DFT results

As measured, BN (F-43m) has an electronic permittivity of 4.5 (cubic, 300 K) and a refractive index of 2.1 (zinc blende, 300 K, infrared). As measured, BN (hexagonal layered (hBN), P63/mmc) has a size of the birefringence of 0.9 (single crystal, at 250 nm, optically negative, imaging spectroscopic ellipsometry). Within GGA-PBEsol, BN in F-43m is found to have a mean electronic dielectric constant ε_∞ of 4.632, an isotropically averaged refractive index n(λ → ∞) of 2.152 and a birefringence Δn (n_e − n_o) of 0.000. As measured, CdS (F-43m) has an electronic permittivity of 5.27 (zincblende) and a refractive index of 2.5 (hawleyite, at 589 nm). cubic CdS in F-43m was studied in GGA-PBE (remark: doubtful), where its mean electronic dielectric constant ε_∞ equals 6.373 and its isotropically averaged refractive index n(λ → ∞) equals 2.525. As measured, unstrained ZnSe (F-43m) has a refractive index of 2.4 (mean value). As measured, unstrained ZnSe (cubic, F-43m) has an electronic permittivity of 5.9. zinc-blende ZnSe (-1% biaxial strain in the (001) plane) was studied in GGA-PBEsol (remark: doubtful), where its mean electronic dielectric constant ε_∞ equals 7.406 and its isotropically averaged refractive index n(λ → ∞) equals 2.721. Measurements on unstrained GaN (P63mc) find a refractive index of 2.33. Measurements on unstrained GaN (hexagonal, P63mc) find an electronic permittivity of 5.35 (298 K). Within PBE+D3(BJ), wurtzite GaN (-1.5% biaxial strain in the (0001) plane) is found to have a mean electronic dielectric constant ε_∞ of 5.862 and an isotropically averaged refractive index n(λ → ∞) of 2.421.